Computed values

PbCdSSe [R3m], (11-20) surface, 4.1 Å film; HSE06@PBE; theoretical band gap 2.69 eV
InAlO3 [R32]; WC; theoretical band gap 2.24 eV
Cd<sub>2</sub>AsCl [P3m1], (11-20) slab, film thickness 6.6 Å; WC; theoretical band gap 0.99 eV
CuInO<sub>2</sub> [R3m], (11-20) slab, film thickness 7.0 Å; PBE (remark: doubtful: the gap is so narrow that the bands may be crossed or inverted); theoretical band gap 0.06 eV
ordered GaAs<sub>0.75</sub>P<sub>0.25</sub> [P-43m]; GW (G0W0 from PBEsol); theoretical band gap 1.56 eV [lab value: GaAs0.75P0.25 (alloy, F-43m): band gap = 1.72 eV (film, photoluminescence)]
PtPdSi<sub>2</sub> [Pmn2<sub>1</sub>], (100) slab, film thickness 3.6 Å; vdW-DF-cx; theoretical band gap 0.00 eV
orthorhombic GeS, 2D form, 3-layer slab; vdW-DF; theoretical band gap 1.56 eV [lab value: GeS (Pnma): band gap = 1.6 eV (nanostructure, 60 layers, absorption edge)]
ScGaAlN<sub>3</sub> [P3m1], (11-20) slab, film thickness 6.4 Å; PBEsol; theoretical band gap 1.95 eV
quartz-type GeO<sub>2</sub>, (0001) slab, film thickness 9.6 Å; PBEsol; theoretical band gap 3.23 eV [lab value: bulk GeO2 (hexagonal, quartz type, P3121): band gap = 6.6 eV]
Cs<sub>2</sub>O [R-3m], (11-20) slab, film thickness 4.3 Å; PBE; theoretical band gap 0.76 eV [lab value: Cs2O (R-3m): band gap = 2.0 eV (n-type)]
L12 PdCu3 [Pm-3m], (111) surface, 6.3 Å film; PBEsol; theoretical band gap 0.00 eV [lab value: bulk PdCu3 (Fm-3m): band gap = 0 eV (a metal, no gap)]
wurtzite CdSe [P63mc], (10-10) surface, 7.5 Å film; HSE06@PBE; theoretical band gap 2.12 eV [lab value: bulk CdSe (hexagonal, P63mc): band gap = 1.74 eV]
ScBiSb<sub>2</sub>Te<sub>6</sub> [Cm], 2D form, 2-layer slab; HSE06; theoretical band gap 0.76 eV
Ta<sub>2</sub>O<sub>5</sub> [Pmmn]; r2SCAN; theoretical band gap 2.69 eV [lab value: Ta2O5 (phase not stated): band gap = 4.0 eV]
MgGeTi2O6 [R3]; GW (G0W0 from PBE); theoretical band gap 2.80 eV
Al<sub>2</sub>CO [Ima2], (010) slab, film thickness 7.8 Å; HSE06; theoretical band gap 1.50 eV